DFT results

compound, space group, case, functional, remark, result, observed
InAgCl4, R-3m, -, PET-OMat-S+D3(BJ) (machine-learned potential), -, elastic modulus C11 29.31 GPa; elastic modulus C12 36.90 GPa; elastic modulus C13 29.04 GPa; elastic modulus C33 43.44 GPa; elastic modulus C44 17.76 GPa, -
Ba2AgAuP2, P-6m2, -, PET-OMat-S (machine-learned potential), -, elastic modulus C44 27.19 GPa, -
NbP, P-6m2, -, r²SCAN, -, mean density of states in a window of roughly ±0.2 eV centred on E_F 0.227 states/eV per atom; Voigt–Reuss–Hill shear modulus 118.7 GPa; modulus of elasticity (Hill average) 295.2 GPa; elastic modulus C11 276.8 GPa; elastic modulus C12 113.4 GPa; elastic modulus C13 145.0 GPa, -
AlLaTe3, I-4m2, -, GGA-PBEsol, without LO-TO splitting, maximum zone-center phonon frequency (no LO-TO splitting) 298 cm⁻¹, -
ordered In0.25Ga0.25Al0.5P, P3m1, "(0001) biaxial strain, ε = +3%", r²SCAN, -, mean atomic volume 22.7 Å3/atom, -
Te3MoO12, P4/mmm, -, PET-MAD-S 1.6 (machine-learned potential), -, lowest optical phonon frequency at Γ (imaginary shown as negative) -203.7 cm⁻¹, -
ordered Mg0.5Zn0.5O, P3m1, -, RPBE, -, mean atomic volume 12.8 Å3/atom, -
In6GeS, P-6m2, at 2 gigapascals, GGA-PBEsol, -, mean density of states in a window of roughly ±0.2 eV centred on E_F 0.382 states/eV per atom, -
ordered Ba0.5Sr0.5TiO3, P4/mmm, -, GGA-PBE, -, cell parameter a 3.982 Å; lattice parameter c 7.961 Å; theoretical density 5.481 g cm⁻³; avg. NN distance r_NN 2.144 Å; distance from barium to the closest atom in its first coordination shell 2.816 Å; distance from Ba to its farthest first-shell neighbor 2.858 Å, -
NiCoRu, C2/m, +1.5% uniaxial deformation along [010], r²SCAN, -, cell parameter a 9.244 Å; cell length b 2.670 Å; lattice parameter c 5.994 Å; theoretical density 10.21 g cm⁻³; avg. NN distance r_NN 2.467 Å; distance from ruthenium to the closest atom in its first coordination shell 2.549 Å, -
HfGe2SiO8, Pm, "(001) biaxial strain, ε = -0.8%", SevenNet-0 (machine-learned potential), -, E(ε) − E(0) 1.345 meV atom⁻¹; mean in-plane stress (negative in compression) -2.681 GPa, -
SiGe, P-6m2, "+2% uniaxial strain along [11-20], other dimensions held", HSE, "doubtful: the step to a band edge, which was taken from another method's bands, may not hold here", calculated E_g 0.83 eV, "Si0.5Ge0.5 (alloy, amorphous): optical gap 1.45 eV (film, hydrogenated a-Si,Ge:H, about 50 at.% Ge, glow discharge, Tauc plot)"
gallium(III) phosphide (GaP), R-3m, -, MACE-MPA-0 (machine-learned potential), without LO-TO splitting, maximum zone-center phonon frequency (no LO-TO splitting) 409 cm⁻¹, "GaP (zinc blende, F-43m): highest zone-centre phonon 367.3 cm⁻¹ (300 K, Raman scattering)"
Cd4Hg2SeTe5, P3m1, +1.2% biaxial strain in the (0001) plane, GGA-PBEsol, -, lattice strain perpendicular to the (0001) planes -1.020 %, -
ScGaAl2P4, P4/mmm, +2% biaxial strain in the (001) plane, GFN1-xTB (tight binding), -, E(ε) − E(0) 7.700 meV atom⁻¹; mean in-plane stress (negative in compression) 3.473 GPa, -
tr3-calcium disilicide, -, -, GGA-PBEsol, -, mean atomic volume 21.9 Å3/atom, CaSi2 (P-3m1): volume 22.25 Å³/atom (diffraction)
WSnTe8, P422, -, GGA-PBE, -, theoretical density 6.231 g cm⁻³; avg. NN distance r_NN 2.892 Å; cell parameter a 6.606 Å; lattice parameter c 8.081 Å; mean distance d_avg of the 8 nearest atoms from the Sn site 3.267 Å, -
MoNb, Cmmm, "[010], [001] shear strain component = +5.4%", SCAN, -, calculated E_g 0.00 eV, -
hcp Ni, P63/mmc, -, GGA-PBEsol, without LO-TO splitting, maximum zone-center phonon frequency (no LO-TO splitting) 306 cm⁻¹, -
Cd3SeTe2, P3m1, -, PET-OMAD-S+D3(BJ) (machine-learned potential), -, E_form -0.33 eV per atom, -
ordered Mg0.25Cd0.25Zn0.5S, P3m1, "(0001) biaxial strain, ε = +0.5%", rVV10, -, calculated E_g 1.72 eV, -
CGeSi14, P-42m, -, PET-OMAD-S (machine-learned potential), -, lowest optical phonon frequency at Γ (imaginary shown as negative) 97.55 cm⁻¹, -
Bi5SbSe6, P3m1, -, PBE+D3(BJ), -, cell parameter a 4.196 Å; lattice parameter c 22.57 Å; theoretical density 7.914 g cm⁻³; avg. NN distance r_NN 2.922 Å; distance from selenium to the closest atom in its first coordination shell 2.823 Å; distance from Se to its farthest first-shell neighbor 3.085 Å, -
Cu3CoNi2P3, Amm2, -1% biaxial strain in the (010) plane, GGA-PBE, doubtful, lattice strain perpendicular to the (010) planes 1.204 %, -
Sc2InAlN4, P2/m, +5.4% shear strain between [100] and [010], GGA-PBEsol, doubtful, effective mass of electrons 0.53 m0, -
SnMo3S5Se3, P3m1, -, PET-OMAD-S+D3(BJ) (machine-learned potential), -, lowest optical phonon frequency at Γ (imaginary shown as negative) 22.15 cm⁻¹, -
zinc blende gallium(III) nitride, -, +1.5% uniaxial deformation along [001], PBE0@PBE, -, calculated E_g (direct) 3.320 eV, "unstrained GaN (zincblende, F-43m): band gap 3.3 eV (0 K, direct)"
TlMn2V, Fm-3m, in the VMn2Al lattice, MACE-MPA-0 (machine-learned potential), -, longitudinal sound velocity v_l (polycrystalline) 6.054 km s⁻¹; transverse elastic wave velocity in the polycrystal 2.869 km s⁻¹; θ_D from the mean sound velocity 417.8 K, -
NiPt2Ru, P4/mmm, -1.2% uniaxial deformation along [110], GGA-PBEsol, doubtful, average v_F 2.764 10⁵ m/s, -
GeBiSbS4, -, "sheet, +1% biaxial strain in its plane", HSE06@PBE, doubtful, electron affinity 4.95 eV, -
PbGeSi2O8, P3m1, -, r²SCAN, -, E_form -1.97 eV per atom, -
manganese monoxide (MnO), R-3m, "(0001)-plane biaxial strain: -1.5%, cell clamped out of plane", rigid-ion Morse (force field), doubtful, E(ε) − E(0) 4.915 meV atom⁻¹; mean in-plane stress (negative in compression) -4.969 GPa, -